* Ti2Sb (P63/mmc): r2SCAN atomic volume 18.1 Å^3/atom
* Co3Mo2Si4 (Imm2), biaxially strained by +3.6% in the (001) plane, cell otherwise fixed: MACE-MPA-0 (machine-learned potential) strain energy per atom 45.81 meV/atom, half-trace of the in-plane stress tensor (compression negative) 13.55 GPa
* Rh6SnPb (Cm): PET-OMAD-S (machine-learned potential) K0 229 GPa
* Ga4V8BC3 (R3m), +0.8% (0001) biaxial strain: PBEsol atomic volume 11.9 Å^3/atom
* C4H9Cl2F3O3PSeSb (P21/c): HSE06+D3(BJ) atomic volume 14.2 Å^3/atom
* Mg3La3Pt2Ag (P-62m): PET-OMat-S (machine-learned potential) atomic volume 24.5 Å^3/atom
* NbV7C8 (P3m1): PET-OMat-S (machine-learned potential) formation enthalpy 0.02 eV/atom
* ordered GeTe0.5Se0.5 (P4/mmm): rev-vdW-DF2 K0 54 GPa [experiment: GeTe0.5Se0.5 (alloy, R3m): bulk modulus 43 GPa (synchrotron powder XRD in a diamond anvil cell)]
* ZrCu2Cs2Te4 (P1): r2SCAN mass per unit volume 5.106 g cm⁻³, mean NN distance 2.880 Å, unit-cell edge length a 8.256 Å, lattice parameter b 8.859 Å, c lattice constant 9.691 Å
* ordered LuAs0.125P0.375Sb0.5 (I4/mmm): r2SCAN atomic volume 24.9 Å^3/atom
* fcc krypton: HSE12 conduction-band effective mass 0.46 mₑ [experiment: electron mass 0.5 m_e (solid, from Wannier series of methyl iodide impurity, impurity absorption spectra)]
* GaNiPdHf (F-43m): r2SCAN electronic DOS in a window of about ±0.2 eV centered on the Fermi energy 0.605 states/eV per atom, average band velocity magnitude at EF 4.174 10⁵ m/s
* Al2CoPd2MnTi2 (P-4m2): PBEsol+DMFT largest local d moment surviving at long times in the paramagnet 0.424 Bohr magnetons, largest instantaneous d-shell magnetic moment 1.874 Bohr magnetons, quasi-particle mass in units of the bare band mass 1.411
* A15 PdV3 (Pm-3n): SCAN (remark: doubtful) electronic DOS in a window of about ±0.2 eV centered on the Fermi energy 1.475 states/eV per atom
* HfPd (P4/nmm): PBEsol K0 148 GPa
* ZnFeCr3AlSe8 (R3m): MACE-MPA-0 (machine-learned potential) (remark: not the ground state) K0 67 GPa
* Y3IrAl3SnGe (P-6), +0.75% uniaxial strain along [11-20]: HSE06 electronic DOS in a window of about ±0.2 eV centered on the Fermi energy 0.206 states/eV per atom, strain energy per atom 0.466 meV/atom, uniaxial stress σ (positive in tension) 0.963 GPa
* SnPdGd (P-62m), using the GdPdAl cell parameters: r2SCAN electronic DOS in a window of about ±0.2 eV centered on the Fermi energy 0.421 states/eV per atom, spin polarisation near the Fermi level 7.05 %, GH 52.41 GPa, Hill-averaged Young's modulus 140.6 GPa, single-crystal elastic constant C11 225.4 GPa, single-crystal elastic constant C12 100.4 GPa
* ordered Y2Te0.75Se0.25 (Amm2): PBEsol lowest zone-center optical phonon frequency (negative if imaginary) 35.89 cm-1
* Ni4Ta3 (I4/mmm): MACE-MPA-0 (machine-learned potential) (remark: without LO-TO splitting) highest-frequency Γ mode without LO–TO splitting 187 cm-1
* CrBaPO6 (P312): PBEsol GH 49.11 GPa, Hill-averaged Young's modulus 130.0 GPa, single-crystal elastic constant C11 257.6 GPa, single-crystal elastic constant C12 129.0 GPa, single-crystal elastic constant C13 60.88 GPa, single-crystal elastic constant C33 152.4 GPa
* KLuS2 (P63/mmc): HSE03 conduction-band effective mass 0.53 mₑ
* PbBa4O5 (I4), using the Sr4PbO5 cell parameters: HSE06 computed lowest direct bandgap 3.463 eV
* Ni2In2Co (I4mm): PET-OMat-S (machine-learned potential) (remark: without LO-TO splitting) highest-frequency Γ mode without LO–TO splitting 199 cm-1
* SnMgLi2S4 (I-4): DD-RSH-CAM computed lowest direct bandgap 4.429 eV
* Cu4SnGeTe6 (Cm), -1% uniaxial strain along [010]: r2SCAN longest Sn–neighbour distance in the first coordination sphere 2.860 Å, mean strain normal to the load axis 0.281 %
* Be2Cd3S3Te2 (I-4m2): PBEsol GH 23.24 GPa, Hill-averaged Young's modulus 61.80 GPa, single-crystal elastic constant C11 94.72 GPa, single-crystal elastic constant C12 31.83 GPa, single-crystal elastic constant C13 50.91 GPa
* Li4HfSc5 (P4/mmm): HSE06 atomic volume 21.8 Å^3/atom
* La2CrIr3P4 (P-4m2): rMGGAC net magnetization 0.30 μB/atom
* GeS3 (P21/m), using the GeSe3 cell parameters: HSE06 (remark: doubtful) computed lowest direct bandgap 0.797 eV
* AgCr3Se8 (C2/m), spin-unpolarized: PBEsol atomic volume 22.1 Å^3/atom
* InAl5As3Sb3 (P3m1): SOGGA11-X computed E_gap 2.65 eV